Compound, Symmetry, Method, Shear elastic modulus [GPa], Young's modulus of elasticity [GPa], Poisson's ratio, Density [g/cm^3], Modulus of hydrostatic compression [GPa], Universal anisotropy factor AU, lab value
CuRhNiZr, "Pmmm, #47", DFT (r2SCAN), 80.0, 210, 0.31, 9.37, 185, 0.32, -
Ac2PH2Cl, "P-3m1, #164", DFT (r2SCAN), 38.9, 94.6, 0.22, 6.77, 52.5, 0.64, -
BaZnSe2O8, "R-3, #148", DFT (r2SCAN), 29.8, 75.6, 0.27, 4.91, 51.6, 0.79, -
AlAg2CaS4, "I-42m, #121", DFT (r2SCAN), 18.5, 50.3, 0.36, 4.10, 58.1, 0.75, -
GaCaBaGe, "Amm2, #38", DFT (r2SCAN), 22.6, 54.8, 0.21, 4.31, 30.1, 0.91, -
MoLuO4Cl, "P-1, #2", DFT (r2SCAN), 28.5, 75.9, 0.33, 5.26, 71.7, 1.9, -
IrFe3, "Immm, #71", DFT (r2SCAN), 100, 260, 0.30, 11.8, 213, 0.60, -
PdIrLa2P2O2, "P-4m2, #115", DFT (r2SCAN), 38.2, 102, 0.33, 7.82, 99.4, 0.61, -
V2ScCs3O8, "P-3m1, #164", DFT (r2SCAN), 24.4, 64.3, 0.32, 4.43, 54.5, 2.1, -
ordered BaSe0.5S0.5, "I4_1/amd, #141", r2SCAN+rVV10, 25.0, 62.9, 0.26, 4.66, 43.5, 1.1, -
Pd5LaGe2, "Immm, #71", DFT (r2SCAN), 44.6, 121, 0.35, 9.57, 135, 0.52, -
Bi2O3, P-421c, DFT (r2SCAN), 30.4, 70.6, 0.16, 8.91, 34.9, 0.00, "density = 9.14 g/cm³ (β, tetragonal), bulk modulus = 38 GPa (powder, synchrotron X-ray diffraction in a diamond anvil cell); Bi2O3 (β (tetragonal)): Young's modulus = 90 GPa (490 nm film on fused quartz, (021) oriented, nanoindentation)"
GaLaN, "R-3m, #166", DFT (r2SCAN), 52.2, 132, 0.27, 6.39, 95.3, 0.81, -
IrRh9Ti2, "P4/mmm, #123", DFT (r2SCAN), 153, 385, 0.26, 12.1, 268, 0.30, -
HgAsP, "P1, #1", DFT (r2SCAN), 16.0, 41.1, 0.29, 7.06, 31.4, 2.1, -
RhAsS, Pca21, DFT (r2SCAN), 102, 250, 0.23, 7.11, 155, 0.31, "RhAsS (pyrite-type derivative): density = 7.22 g/cm³ (298 K, X-ray density)"
Cr5O2(PO4)2, P-1, r2SCAN+U, 39.0, 98.3, 0.26, 3.85, 42.7, 4.7, -
vacancy-ordered double perovskite PdCs2I6, -, r2SCAN+rVV10, 7.7, 19.7, 0.28, 5.23, 15.1, 0.70, -
Ga2Au2MgSr, "P-3m1, #164", DFT (r2SCAN), 34.1, 88.1, 0.29, 8.34, 67.6, 0.68, -
In2IrLi, "Fm-3m, #225", DFT (r2SCAN), 42.5, 114, 0.34, 10.5, 118, 3.1, -
HgAgPS4, "Pc, #7", DFT (r2SCAN), 16.3, 42.3, 0.30, 4.97, 33.8, 0.40, -
C9H6O, "P2_12_12_1, #19", r2SCAN+rVV10, 5.2, 13.7, 0.33, 1.35, 10.9, 6.5, -
Cu2Ni3Ba, "P6/mmm, #191", DFT (r2SCAN), 43.2, 114, 0.32, 7.96, 103, 0.19, -
Sr2CuGa, R3m, r2SCAN+rVV10, 10.2, 26.4, 0.30, 3.92, 20.6, 2.0, -